Calculated properties

rock salt LiCl (#225); HSE06+D3; calculated min. direct gap: 8.23 eV [observed: band gap 9.5 eV (rock-salt, approximate)]
Sb2O3 (#227); BEEF-vdW; cell volume per atom: 20.4 Å^3/atom [observed: volume 17.34 Å³/atom (diffraction)]
ceria (CeO2) (#225); r2SCANh; maximum Gamma-point phonon wavenumber with the LO-TO correction: 570 1/cm; long-wavelength LO phonon frequency ω_LO: 570 1/cm [observed: zone-centre LO phonon 597 cm⁻¹ (F1u mode)]
Ca2Fe2O5 (Pnma); r2SCAN+D4; elastic constant C33: 227 GPa; elastic constant C44: 67.6 GPa; elastic constant C66: 64.5 GPa
Cu3CdTi4O12 (#204); GGA-PBEsol; lattice parameter along the a axis: 7.363 Å [observed: a = 7.384 Å (ceramic)]
Tl2Te (C2/c); LAK; formation energy from the elements: -0.40 eV atom⁻¹ [observed: formation enthalpy -19.2 kcal/mol, or -0.278 eV/atom (298 K)]
CaTi2O4-type MgCr2O4; rev-vdW-DF2; bulk modulus B_0: 193 GPa [observed: bulk modulus 185.4 GPa (with its pressure derivative fixed at 4, by x-ray diffraction under pressure)]
SeO2 (#135); PET-OMATPES (a learned potential that was trained on r2SCAN), at its own relaxed structure and not DFT's; cell volume per atom: 14.9 Å^3/atom [observed: volume 14.65 Å³/atom (173 K, diffraction)]
calcite-type GaBO3 (#167); vdW-DF2; formation energy from the elements: -2.27 eV atom⁻¹
cubic SrCl2; r2SCAN+D4; elastic constant C33: 75.9 GPa; elastic constant C44: 10.1 GPa; elastic constant C66: 10.1 GPa [observed: C44 9.72 GPa (195 K, ultrasonic pulse echo)]
La3LuSe6 (Pnnm); r2SCAN+rVV10; cell volume per atom: 27.0 Å^3/atom [observed: volume 26.68 Å³/atom (193 K, diffraction)]
ZnSe; optB88-vdW; zone-centre transverse optical phonon frequency: 198 1/cm [observed: zone-centre TO phonon 212 cm⁻¹ (sphalerite)]